{"compound": "TiO2 (titanium dioxide)", "space_group": "P3221", "method": "PW91", "lowest Γ-point phonon frequency excluding acoustic modes (imaginary reported as negative) [1/cm]": -43.53}
{"compound": "Mg2SiO4", "space_group": "P-3m1", "system": "started as P-3m1", "method": "r2SCAN", "E_f [eV per atom]": -3.06, "lab value": "Mg2SiO4 (forsterite, Pnma): formation enthalpy -2177 kJ/mol, or -3.2236 eV/atom (298.15 K)"}
{"compound": "Se (selenium)", "space_group": "Pmma", "system": "-1.5% (001) biaxial strain", "method": "PBE+D3(BJ)", "near-Fermi-level density of states (DOS, window half-width ≈ 0.2 eV) [states/eV per atom]": 0.455, "mean carrier speed at the Fermi energy [10⁵ m/s]": 10.99, "⟨σ∥⟩ (tension positive) [GPa]": -1.338}
{"compound": "BaCaHf2O6", "space_group": "P4/mmm", "method": "r2SCAN", "polycrystalline shear modulus in the Voigt-Reuss-Hill approximation [GPa]": 96.59, "polycrystalline Young's modulus (Hill) [GPa]": 244.3, "second-order elastic constant C11 [GPa]": 353.8, "second-order elastic constant C12 [GPa]": 87.00, "second-order elastic constant C13 [GPa]": 79.26}
{"compound": "Pt2CoNi", "space_group": "Cmmm", "system": "+1% (010) biaxial strain", "method": "EAM (force field)", "total energy per atom referenced to zero strain [meV/atom]": 1.079, "⟨σ∥⟩ (tension positive) [GPa]": 1.360}
{"compound": "Ta3SbO10", "space_group": "Pm", "system": "+1.6% uniaxial strain along [100], other dimensions held", "method": "HSE06@PBE", "calculated band gap [eV]": 3.57}
{"compound": "CdCO", "space_group": "I212121", "system": "+2% biaxial strain in the (001) plane", "method": "PBEsol", "a-axis lattice constant [Å]": 3.800, "b [Å]": 6.562, "unit-cell parameter c [Å]": 8.500, "ρ_calc [g/cm3]": 4.401, "mean nearest-neighbor separation [Å]": 1.679, "shortest C–neighbor distance in the first coordination shell [Å]": 1.431}
{"compound": "CuAsBr4", "space_group": "C2/m", "system": "at 0.5 GPa", "method": "PBE+D3(BJ)", "volume [Å^3/atom]": 25.3}
{"compound": "SiO2 (silica)", "space_group": "P6222", "system": "ε_biax = +1.5% in the (0001) plane, all other strains zero", "method": "Tersoff (force field)", "remark": "without LO-TO splitting", "top zone-centre optical mode [1/cm]": 1201, "lab value": "unstrained SiO2 (rutile (stishovite), P42/mnm): highest zone-centre phonon 967 cm⁻¹ (Raman scattering)"}
{"compound": "Li3PS4 (lithium thiophosphate)", "space_group": "I-42m", "system": "-1% uniaxial strain parallel to [110]", "method": "PBEsol", "remark": "doubtful", "electron effective mass [m_e]": 1.11}
{"compound": "Zr3Hf3N4O6", "space_group": "Cm", "method": "MACE-MPA-0 (machine-learned potential)", "lowest Γ-point phonon frequency excluding acoustic modes (imaginary reported as negative) [1/cm]": 90.74}
{"compound": "Mg2Zn3S5", "space_group": "R3m", "method": "LDA", "calculated band gap [eV]": 2.17}